cubic Ta-Nb-Mo-Fe compound TaNbMoFe in No. 216 was studied in r2SCAN meta-GGA, where its average volume per atom equals 15.5 Å³/atom.

monoclinic Sn4TeSe3 in No. 6 was studied in r2SCAN+rVV10, where its average volume per atom equals 28.4 Å³/atom.

hexagonal Pd-Zn compound Pd3Zn in No. 194 was studied in r2SCAN meta-GGA, where its average volume per atom equals 14.6 Å³/atom.

Within r2SCAN+rVV10, trigonal thallium calcium scandium bromide (TlCaScBr6) in No. 163 is found to have an average volume per atom of 34.0 Å³/atom.

orthorhombic ZrAtBr2 in No. 40 was studied in r2SCAN+rVV10, where its average volume per atom equals 34.4 Å³/atom.

monoclinic Pb3(IO3)2Cl4 in No. 15 was studied in r2SCAN meta-GGA, where its average volume per atom equals 20.4 Å³/atom.

trigonal francium neptunium fluoride (Fr2NpF6) in No. 164 was studied in r2SCAN meta-GGA, where its average volume per atom equals 22.0 Å³/atom.

hexagonal Sc-Nb-Rh compound ScNbRh6 in No. 187 was studied in r2SCAN meta-GGA, where its average volume per atom equals 14.7 Å³/atom.

Within r2SCAN meta-GGA, rhombohedral sodium uranium neptunium nitride (Na4U3NpN8) in No. 166 is found to have an average volume per atom of 15.0 Å³/atom.

PdSn3 in Cmcm was studied in r2SCAN meta-GGA, where its average volume per atom equals 23.3 Å³/atom. Experiment gives PdSn3 (Cmce) a volume of 22.60 Å³/atom (diffraction).

Li2La2Sb2O in I4/mmm was studied in r2SCAN meta-GGA, where its average volume per atom equals 24.1 Å³/atom.

Within r2SCAN+U, MnAlO(PO4) in P21/c is found to have an average volume per atom of 13.1 Å³/atom.

orthorhombic scandium cobalt germanide (Sc3CoGe2) in No. 62 was studied in r2SCAN meta-GGA, where its average volume per atom equals 18.3 Å³/atom.

tetragonal iron rhodium selenide (FeRhSe2) in No. 115 was studied in r2SCAN+rVV10, where its average volume per atom equals 20.0 Å³/atom.

Within r2SCAN meta-GGA, Ti2Rh5As in Pbam is found to have an average volume per atom of 14.0 Å³/atom.

Within r2SCAN meta-GGA, cubic potassium lithium copper chloride (KLi4Cu3Cl12) in No. 204 is found to have an average volume per atom of 20.2 Å³/atom.

tetragonal NaLi2AsSe4 in No. 121 was studied in r2SCAN+rVV10, where its average volume per atom equals 23.8 Å³/atom.

trigonal lithium gold vanadium oxide (Li2AuVO2) in No. 164 was studied in r2SCAN meta-GGA, where its average volume per atom equals 11.0 Å³/atom.

monoclinic Ag4AsSe3 in No. 9 was studied in r2SCAN meta-GGA, where its average volume per atom equals 23.6 Å³/atom.

tetragonal Cr-Mn-Ni compound CrMn3Ni12 in No. 123 was studied in r2SCAN meta-GGA, where its average volume per atom equals 11.1 Å³/atom.

tetragonal silver fluoride (Ag3F4) in No. 122 was studied in r2SCAN meta-GGA, where its average volume per atom equals 13.5 Å³/atom.

Within r2SCAN+rVV10, triclinic C11H20PPd in No. 2 is found to have an average volume per atom of 8.4 Å³/atom.

Within r2SCAN meta-GGA, orthorhombic Ca-Rh-Ga compound CaRhGa2 in No. 62 is found to have an average volume per atom of 18.7 Å³/atom.

orthorhombic Y-Ni-Al compound YNiAl4 in No. 63 was studied in r2SCAN meta-GGA, where its average volume per atom equals 17.0 Å³/atom.

Within r2SCAN meta-GGA, orthorhombic Cr-Ru-Ir compound CrRu5Ir6 in No. 65 is found to have an average volume per atom of 13.8 Å³/atom.

orthorhombic lanthanum nickel germanide (LaNi4Ge) in No. 65 was studied in r2SCAN meta-GGA, where its average volume per atom equals 14.5 Å³/atom.

rhombohedral manganese chromium tantalum oxide (Mn2CrTaO6) in No. 146 was studied in r2SCAN+U, where its average volume per atom equals 10.9 Å³/atom.

orthorhombic Ni-Cu-Al compound NiCu5Al2 in No. 55 was studied in r2SCAN meta-GGA, where its average volume per atom equals 11.9 Å³/atom.

K2NaGaBr4 in P2/m was studied in r2SCAN+rVV10, where its average volume per atom equals 31.4 Å³/atom.

Sr2Mg12Ga7 in P-3 was studied in r2SCAN meta-GGA, where its average volume per atom equals 22.5 Å³/atom.

Within r2SCAN+rVV10, monoclinic Rb6I3BrCl2 in No. 12 is found to have an average volume per atom of 42.3 Å³/atom.

ZrIr2Zn in P4/mmm was studied in r2SCAN meta-GGA, where its average volume per atom equals 15.7 Å³/atom.